Simulation summary

trigonal Fe3Al2Sn (space group P-3m1, trigonal) by MACE-MPA-0 (machine-learned potential) → average volume per atom 13.0 Å³/atom
cubic Sc2IrCo (space group Fm-3m, cubic) by LAK → average volume per atom 17.0 Å³/atom
2H-SiC (space group P63mc), +0.8% uniaxial strain along [1-100] by DFT-PBEsol → average volume per atom 10.4 Å³/atom [observed: unstrained SiC (P63mc): volume 10.34 Å³/atom (diffraction)]
tetragonal SrPbP (space group P4/nmm, tetragonal), at 1.5 GPa by r²SCAN+SOC → average volume per atom 29.1 Å³/atom
orthorhombic Sc2ZrIn (space group Pmm2, orthorhombic) by OFR2 → average volume per atom 22.7 Å³/atom
hexagonal CaZnSi (space group P6_3/mmc, hexagonal) by MACE-MPA-0 (machine-learned potential) → average volume per atom 21.3 Å³/atom
triclinic Ag2InGaSeTe3 (space group P1, triclinic), at 2 GPa by DFT (r2SCAN) → average volume per atom 29.6 Å³/atom
AuCuZnAl (space group P4mm) by MS-PBEl → average volume per atom 14.2 Å³/atom
tetragonal Cu2ZnSnS4 (space group I-4, tetragonal) by WC → average volume per atom 19.9 Å³/atom [observed: volume 20.02 Å³/atom (293 K, diffraction)]
monoclinic Sr2AgAuO4 (space group C2/m, monoclinic) by DFT-PBEsol → average volume per atom 15.3 Å³/atom
Ca2FeCo3Si4 (space group C222) by PET-OMat-S (machine-learned potential) → average volume per atom 15.1 Å³/atom
Pt7Au (space group Fm-3m) by N12 → average volume per atom 15.4 Å³/atom
trigonal Al6PAs4Sb (space group P3m1, trigonal) by rSCAN → average volume per atom 23.5 Å³/atom
SiGe (space group R-3m), +1.5% biaxial strain in the (0001) plane by DFT-PBEsol → average volume per atom 21.8 Å³/atom
tetragonal ordered Ga0.5Al0.5N (space group P4/mmm, tetragonal), -1% biaxial strain in the (100) plane by PBEsol+D3(BJ) → average volume per atom 8.6 Å³/atom
delafossite CuInO2 (space group R-3m, rhombohedral) by r²SCAN+D3(BJ) → average volume per atom 13.5 Å³/atom [observed: volume 13.60 Å³/atom (diffraction)]